How well do first-principles methods describe Cs4Ti3S14 (C2/c)?

### Volume
| source | value | notes |
|---|---|---|
| r2SCAN+rVV10 | 26.78 Å³/atom | calculated |
| experiment | 26.74 Å³/atom | 153 K, diffraction |